Simulation summary

Calculations on Sm3NiSi2 (space group No. 62) with r2SCAN meta-GGA (remark: 4f moments left out; the magnetic order is undecided) yield a site magnetic moment (max.) of 0.10 Bohr magnetons, a magnetisation μ_0M of 0.08 T and a Fermi-level spin polarization magnitude of 42 %. Calculations on CaCd2P2 (space group No. 164) with r2SCAN+rVV10 yield a bulk modulus B of 65 GPa. With r2SCAN meta-GGA, we obtain for Mn3Co4Al (space group No. 229) a site magnetic moment (max.) of 2.97 Bohr magnetons, a magnetisation μ_0M of 1.54 T, a Fermi-level spin polarization magnitude of 88 % and an energy advantage of parallel spin alignment over the best alternative arrangement of 64 meV per magnetic atom. Calculations on Zr3Te (110) (space group No. 82) with r2SCAN meta-GGA yield a γ_surf of 1.3 J/m². With HSE06 hybrid DFT, we obtain for Cd3ZnO4 (space group Pmn21) an E_f of -1.1 eV/atom. With r2SCAN meta-GGA, we obtain for CeNi2Sn2 (space group No. 129) a crystallographic density D_x of 8.27 g/cc, an energy relative to the most stable decomposition products of 5 meV per atom, a cohesive energy of 4.50 eV/atom and a total density of states (TDOS) at E_F of 0.65 per eV per atom. With r2SCAN meta-GGA, we obtain for Ti3NbN4 (space group Pm-3m) an E_surf for the lowest-energy termination of the most easily formed face of 1.43 J/m² and a work function of the most stable termination of the lowest-energy surface of 2.75 eV. In experiments on IrSbS (Pca21), the volume is 18.23 Å³/atom (diffraction). With r2SCAN+rVV10, we obtain for ullmannite-type IrSbS an atomic volume of 18 Å^3/atom. Calculations on CdZn2Se3 (space group No. 9) (temperature: 300, carriers: electrons, doping: 19) with AMSET in r2SCAN with spin-orbit coupling yield an AMSET-calculated electron mobility μ_e at 300 K of 465 cm2/V·s, an AMSET-predicted Seebeck coefficient α at 300 K for 10¹⁹ cm⁻³ electron doping of -86 μV/K and a (S²σ)_max (n-type, T = 300 K, AMSET) of 5.6 μW/(cm K²). In the lab, MnWO4 (P2/c) shows a density of 7.2 g/cm³. With r2SCAN meta-GGA, we obtain for wolframite-type manganese(II) tungstate a crystallographic density D_x of 7.35 g/cc, an energy relative to the most stable decomposition products of -89 meV per atom and a cohesive energy of 6.06 eV/atom. Calculations on trigonal bismuth fluoride (10-10) with r2SCAN meta-GGA yield a γ_surf of 0.5 J/m². Calculations on CdIn2F4 (space group No. 139) with r2SCAN+rVV10 yield a calculated minimum direct band gap of 1.41 eV. Calculations on SrRu2O8 (space group No. 148) with r2SCAN meta-GGA yield a crystallographic density D_x of 3.97 g/cc, an energy relative to the most stable decomposition products of 84 meV per atom, a cohesive energy of 4.66 eV/atom and a total density of states (TDOS) at E_F of 0.57 per eV per atom. Calculations on MoSi2-type FeAl2 with r2SCAN, harmonic yield a lowest Γ-point optical phonon frequency (r2SCAN, negative if imaginary) of 273 cm-1, a highest zone-centre mode frequency from r²SCAN, neglecting LO–TO splitting of 471 cm-1, a min. cell-doubling phonon freq. (r2SCAN, imaginary as negative) of 167 cm-1, a frequency of the most unstable phonon mode from r2SCAN (negative, or 0 if all modes are stable) of 0 cm-1, a maximum phonon frequency (r2SCAN) of 471 cm-1 and a phonon DOS centroid (r2SCAN) of 292 cm-1. With r2SCAN+rVV10, we obtain for Ba2CdAs2 (space group No. 72) a G of 18 GPa and an E-modulus of 48 GPa. Calculations on the (11-20) surface of Ba3NiTa2O9 (space group P-3m1) with r2SCAN meta-GGA yield a γ_surf of 1.2 J/m². Calculations on Y2AgZn16 (space group No. 160) with r2SCAN meta-GGA yield a bulk modulus B of 96 GPa. As measured, Y2O3 (Ia-3) has a cohesive energy of 7.257 eV per atom (heats of formation). As measured, Y2O3 (cubic, Ia-3) has a density of 5 g/cm³ (theoretical density, X-ray and pycnometer). Calculations on cubic yttrium(III) oxide (space group No. 206) (no spin) with r2SCAN meta-GGA yield a crystallographic density D_x of 5.02 g/cc and a cohesive energy of 7.21 eV/atom. With an estimate of Ce³⁺'s light (r2SCAN+U ΔSCF and a learned potential's force constants, scaled to measurement), we obtain for Ba2TeBr2 (space group No. 164) an estimated Ce³⁺ 5d→4f emission energy of 3.11 eV. Calculations on B3 magnesium selenide with HSE06 with spin-orbit coupling where it matters, at 300 K yield a density of states effective mass of holes calculated with the HSE06 hybrid functional of 2.20 mₑ. With r2SCAN meta-GGA, we obtain for Y8MnSc7O24 (021) (space group No. 2) a γ_surf of 1.4 J/m². Calculations on BaSnGeO5 (100) (space group No. 15) with r2SCAN meta-GGA yield an E_vac − E_VBM of 6.3 eV. Calculations on U3Zr5N8 (space group No. 166) with r2SCAN meta-GGA yield a G of 118 GPa and an E-modulus of 304 GPa. With r2SCAN meta-GGA, we obtain for the (141) surface of Ca3Si2P4 (space group P21/c) a γ_surf of 0.7 J/m².